Task: estimate the HSEsol, Reuss's bound, as under hydrostatic pressure result for hcp cadmium.
Answer: bulk modulus B 54 GPa
In the lab, Cd (P63/mmc) shows a bulk modulus of 48 GPa (polycrystal).

Task: estimate the AM05 result for hübnerite (manganese tungstate).
Answer: bulk modulus B 128 GPa
Experiment gives MnWO4 (P2/c) a bulk modulus of 131 GPa (single crystal, high-pressure single-crystal diffraction of Macavei and Schulz).

Q: What does r2SCAN+D3 give for FeGeH6O6 (No. 1) (remark: D3 may have made this false)?
A: The bulk modulus B is 89 GPa.
When FeGeH6O6 (tetragonal stottite, P42/n) is measured, the bulk modulus is 78.4 GPa (single crystal, 300 K, high-pressure single-crystal X-ray diffraction).

Task: estimate the r²SCAN result for dhcp lanthanum (No. 194).
Answer: bulk modulus B 23 GPa
When it is measured, the bulk modulus is 24 GPa (dhcp).

Task: estimate the HSE06 result for potassium lead chloride (No. 14) (remark: it relaxed far from the starting structure).
Answer: bulk modulus B 17 GPa

Task: estimate the revPBE+D3 result for hexagonal rhenium diboride.
Answer: bulk modulus B 361 GPa
In experiments on it, the bulk modulus is 383 GPa (hexagonal ReB2 type, 295 K, resonant ultrasound spectroscopy).

Q: What does optB86b-vdW give for antifluorite diberyllium boride?
A: The bulk modulus B is 147 GPa.
Experiment gives it a bulk modulus of 124 GPa (298 K, adiabatic).

Q: What does PBE+D3 give for ceria (CeO2)?
A: The bulk modulus B is 181 GPa.
Experimentally, it has a bulk modulus of 220 GPa (powder, high-pressure synchrotron X-ray diffraction).